{"formula": "Ta3Mn3Ir3Al2Tl", "sg": "Imm2", "xc": "HSE06", "formation enthalpy [eV/atom]": -0.20}
{"formula": "NaAsTe2", "sg": "R-3m", "xc": "LDA", "reciprocal of the direction-averaged inverse hole effective mass [m_e]": 0.368}
{"formula": "ZnY2", "sg": "P4/mmm", "xc": "GGA-PBEsol", "density of electronic states g(E) within roughly 0.2 eV on either side of the Fermi level [states/eV per atom]": 1.184, "Hill-averaged shear modulus GH [GPa]": 29.48, "Young's modulus (Voigt–Reuss–Hill average) [GPa]": 74.69, "C11 [GPa]": 87.68, "C12 [GPa]": 35.81, "C13 [GPa]": 40.67}
{"formula": "rutile MoO2", "xc": "PBEsol+DMFT", "long-time d-shell moment in the paramagnet (maximum over sites) [Bohr magnetons]": 1.628, "maximum instantaneous local moment of a d shell [Bohr magnetons]": 2.120}
{"formula": "Ir2PdMg3", "sg": "Cmmm", "xc": "r²SCAN", "remark": "without LO-TO splitting", "top zone-centre optical mode [cm⁻¹]": 331}
{"formula": "Ba2ScBiO6", "sg": "R-3", "case": "+2% biaxial strain in the (0001) plane", "xc": "GGA-PBEsol", "computed minimum direct band gap [eV]": 1.734}
{"formula": "BaZnGa2Al", "sg": "I-4m2", "case": "+2% uniaxial strain parallel to [001]", "xc": "r²SCAN", "softest optical mode frequency at q = 0 (negative if unstable) [cm⁻¹]": 76.91}
{"formula": "Al3Rh3Ni2PdZn3", "sg": "Imm2", "xc": "MACE-MPA-0 (machine-learned potential)", "formation enthalpy [eV/atom]": -0.67}
{"formula": "KNaSrSn", "sg": "F-43m", "xc": "PET-MAD-S 1.6 (machine-learned potential)", "Hill-averaged shear modulus GH [GPa]": 9.22, "Young's modulus (Voigt–Reuss–Hill average) [GPa]": 23.87, "C11 [GPa]": 29.25, "C12 [GPa]": 14.44, "C44 [GPa]": 10.68, "νH": 0.295}
{"formula": "MgV2S4", "sg": "C2/m", "xc": "PBEsol+DMFT", "long-time d-shell moment in the paramagnet (maximum over sites) [Bohr magnetons]": 0.717, "maximum instantaneous local moment of a d shell [Bohr magnetons]": 1.930, "mass enhancement m*/m": 1.841}
{"formula": "KLa2NbO6", "sg": "C2/m", "case": "-1% biaxial strain in the (001) plane", "xc": "HSE06", "average volume per atom [Å^3/atom]": 15.6}
{"formula": "SrNbNO2", "sg": "P4mm", "case": "+3% shear strain between [100] and [001]", "xc": "HSEsol", "computed band-gap energy [eV]": 2.94, "observed": "unstrained SrNbNO2 (alloy, I4/mcm): band gap = 1.9 eV (optical absorption edge)"}
{"formula": "CaHOF", "sg": "R3m", "case": "+1.6% biaxial strain in the (0001) plane", "xc": "SevenNet-l3i5 (machine-learned potential)", "average volume per atom [Å^3/atom]": 14.2}
{"formula": "Sc2GeTe", "sg": "R-3m", "xc": "GGA-PBEsol", "softest optical mode frequency at q = 0 (negative if unstable) [cm⁻¹]": 127.0, "basal-plane resistivity due to electron-phonon scattering at 300 K [micro-ohm cm]": 19.13, "phonon contribution to the c-axis resistivity at 300 K [micro-ohm cm]": 20.54, "EPC constant λ": 0.123, "electron mean free path (EMFP) at 300 K [nm]": 20.59}
{"formula": "HfRuNiAl", "sg": "F-43m", "xc": "PBEsol+DMFT", "long-time d-shell moment in the paramagnet (maximum over sites) [Bohr magnetons]": 0.112, "maximum instantaneous local moment of a d shell [Bohr magnetons]": 1.414, "mass enhancement m*/m": 1.205}
{"formula": "SiC", "sg": "Cmmm", "case": "at 9 gigapascals", "xc": "LDA", "softest optical mode frequency at q = 0 (negative if unstable) [cm⁻¹]": 212.6}